Compound; Method; Density of states N(E) averaged over approximately E_F ± 0.2 eV [states/eV per atom]; avg. Fermi velocity v_F [10⁵ m/s]; Degree of spin polarisation around E_F [%]; Largest single-site spin moment (m_max) [μB]; measured
L12-ordered Fe3Pt; DFT (r2SCAN); 0.957; 3.284; -72.70; 2.960; ordered moment 2.7 μB (for Fe)